Simulation summary

* Be₅TiN₄ (Pnnm, orthorhombic): r2SCAN formation energy -1.22 eV per atom
* Mn9Fe11Ge12 (P-62m): r2SCAN volume 13.5 Å³ per atom
* KHf₄Ta₅C₈Sb₂ (R3̄m, rhombohedral): r2SCAN magnetic moment 0.00 μB per atom
* SrO (P63/mmc): r2SCAN volume 16.9 Å³ per atom; vs measured: SrO (Fm-3m): volume 17.01 Å³/atom (diffraction)
* Cu₂Th₃S₇ (P1, triclinic): r2SCAN formation energy -1.72 eV per atom
* HfTi2SiC2 (P63/mmc): r2SCAN density 7.00 g/cm³, energy above competing phases 38 meV/atom, cohesive energy 6.86 eV/atom, states at Fermi level 0.36 per eV per atom
* Ac₂TeSe (R3̄m, rhombohedral): r2SCAN+rVV10, harmonic lowest optical phonon at Γ (negative if imaginary) by r2SCAN 81 cm⁻¹, highest phonon at Γ without the LO shift by r2SCAN 169 cm⁻¹, lowest phonon among the waves that double the cell (negative if imaginary) by r2SCAN 45 cm⁻¹, most imaginary phonon (negative, or 0 if there is none) by r2SCAN 0 cm⁻¹, top of the phonon spectrum by r2SCAN 171 cm⁻¹, mean phonon frequency by r2SCAN 100 cm⁻¹
* CuInSi4P4 (P1): DD-r2SCANH with spin-orbit coupling excess of the least direct gap over the band gap by DD-r2SCANH 0.38 eV
* BeF₂ (beryllium difluoride) (C2/m, monoclinic): r2SCAN+rVV10 formation energy -3.49 eV per atom; vs measured: BeF2 (phase not stated): formation enthalpy -1027 kJ/mol (298 K)
* oP10-chromium tetraboride: revTPSS formation energy -0.33 eV per atom
* CsSi (cesium monosilicide) (I4₁/acd, tetragonal): r2SCAN+rVV10 volume 36.5 Å³ per atom; vs measured: CsSi (P-43n): volume 38.53 Å³/atom (293 K, diffraction)
* Bi₁₂AuTa₃O₂₈ (P1, triclinic): HSE06 calculated band gap 2.49 eV
* Ba₄Ga₆O₁₃ (I4̄3m, cubic): r2SCAN magnetic moment 0.00 μB per atom
* Zr₁₅WO₉N₁₆ (R3, rhombohedral): PBEsol shear modulus 94 GPa, Young's modulus 245 GPa
* Ge₂Si (I4/mmm, tetragonal): r2SCAN calculated band gap 0.00 eV
* LiB₂₆N₂₆ (P3̄, trigonal): r2SCAN+D4 (remark: the magnetic order is undecided) magnetic moment 0.02 μB per atom
* Na₃Pr₂YO₆ (Fddd, orthorhombic): r2SCAN+rVV10 density 5.00 g/cm³, energy above competing phases 7 meV/atom
* KSbTe₂ (Fd3̄m, cubic): r2SCAN+rVV10 density 4.96 g/cm³, energy above competing phases 28 meV/atom, cohesive energy 2.76 eV/atom
* HfV3C (Pnma): r2SCAN density 8.89 g/cm³, energy above competing phases 100 meV/atom, cohesive energy 5.94 eV/atom, states at Fermi level 0.76 per eV per atom
* zirconium nickel stannide half-Heusler, (100) surface, non-spin-polarized: r2SCAN surface energy 1.97 J/m²
* Sr₄AcAsSe₄ (I4/m, tetragonal): r2SCAN+rVV10 formation energy -2.23 eV per atom
* Ba₂Pb₄(OH)₂S₅ (R3̄m, rhombohedral): vdW-DF3-opt2 formation energy -1.23 eV per atom
* LiLu₁₅Ti₇WO₄₀ (P1, triclinic): r2SCANh calculated band gap 3.54 eV
* Li₂SrLaMgScN₄ (P2₁, monoclinic): r2SCAN shear modulus 56 GPa, Young's modulus 138 GPa